NaLiTa2O6 (R32) by GGA-PBE (remark: without LO-TO splitting) => top zone-centre optical mode 903 cm-1
ordered In0.5Ga0.25Al0.25P (#8), -3% equibiaxial strain in (001), other strain components zero by CHGNet 0.3.0 (machine-learned potential) => total energy per atom referenced to zero strain 18.80 meV atom⁻¹, average of the two in-plane principal stresses (tension taken as positive) -4.637 GPa
titanium molybdenum silicide TiMoSi4 (#22) by GGA-PBEsol => atomic volume 13.5 Å³ per atom
wurtzite lithium fluoride, biaxially strained by -2% in the (11-20) plane by GGA-PBEsol (remark: without LO-TO splitting) => top zone-centre optical mode 527 cm-1 [lab value: unstrained LiF (Fm-3m): highest zone-centre phonon 305.2 cm⁻¹]
tetragonal perovskite BTO, -2% [001] uniaxial strain by HSE => calculated direct gap E_g,dir 3.698 eV [lab value: unstrained BaTiO3 (tetragonal, P4mm): smallest direct gap 3.05 eV (single crystal, 298 K, from k^2 extrapolation, optical absorption edge)]
intermetallic GdZnPb (#194) by GGA-PBE => E_f -0.35 eV/atom
intermetallic NiCu2Zn (#123), +1.6% [110] uniaxial strain by GGA-PBE => a 3.637 Å, c lattice constant 3.670 Å, crystal density 8.594 g/cm³, mean distance to the closest neighbouring atom 2.552 Å, shortest Cu nearest-neighbour distance 2.552 Å, longest Cu–X distance (X = first-shell neighbor) 2.591 Å [lab value: unstrained NiCu2Zn (P4/mmm): a = 3.635, c = 3.635 Å]
Lu8O8STe3 (#123) by GGA-PBEsol => a 3.766 Å, c lattice constant 23.76 Å, crystal density 9.573 g/cm³, mean distance to the closest neighbouring atom 2.381 Å
ordered TiW0.5Mo0.5Si2 (#25), biaxially strained by +3% in the (001) plane by MACE-MPA-0 (machine-learned potential) (remark: doubtful: it relaxed to a cell whose proportions differ from the given one's by over 8%) => total energy per atom referenced to zero strain 19.86 meV atom⁻¹, average of the two in-plane principal stresses (tension taken as positive) 7.005 GPa
HfMo3N4 (P-3m1) by GGA-PBEsol => E_f -0.84 eV/atom
Tl2TeCl6 (#225), +2% uniaxial deformation along [001], cell otherwise fixed by GLLB-SC => effective mass of electrons 0.52 mₑ
BaHg2P2 (I4/mmm) by PET-MAD-S 1.6 (machine-learned potential) => lowest ω_opt(Γ) (< 0 if imaginary) 35.54 cm-1
intermetallic WFe2Al (#225) by WC (remark: not the ground state) => density of states within about 0.2 eV of the Fermi energy 0.804 states/eV per atom, average electron speed at the Fermi level 1.850 10⁵ m/s, spin polarization near the Fermi level 88.78 %, largest on-site spin moment 0.522 Bohr magnetons
ordered ReSe1.5Te0.5 (#156), with the lattice vectors of W2Se3Te by PBE+D3(BJ) => density of states within about 0.2 eV of the Fermi energy 0.790 states/eV per atom, spin polarization near the Fermi level 17.98 %, largest on-site spin moment 0.412 Bohr magnetons
hafnium tin oxide HfSn3O8 (#121), at p = 5 GPa by r²SCAN => calculated direct gap E_g,dir 2.856 eV
SnSi2O6 (#5), +3% [100] uniaxial strain by PBEsol+D3 => atomic volume 13.0 Å³ per atom
Ag2NiSn (Fm-3m) by r2SCAN+rVV10 => atomic volume 16.5 Å³ per atom
Pr2Mn5Si4 (Fmmm) by GGA-PBE => atomic volume 16.5 Å³ per atom
intermetallic RuIr2Ni (#156) by MACE-MPA-0 (machine-learned potential) => atomic volume 13.6 Å³ per atom
lithium cobalt iron germanide LiCo3Fe3Ge4 (#160), biaxially strained by -0.5% in the (11-20) plane by GGA-PBE => net magnetization 0.53 μB/atom
ZrTaF6 (I4/mmm) by HSE => calculated band-gap energy 0.00 eV
intermetallic MnCo2NiAl4 (#47), Pmmm ordered phase by GGA-PBEsol => calculated band-gap energy 0.00 eV
barium zirconium tin oxide Ba2ZrSnO6 (#123) by SevenNet-l3i5 (machine-learned potential) => E_f -2.73 eV/atom
ordered CaHf0.5Zr0.5O3 (#123), with the lattice vectors of Sr2HfZrO6 by GGA-PBE => calculated band-gap energy 3.44 eV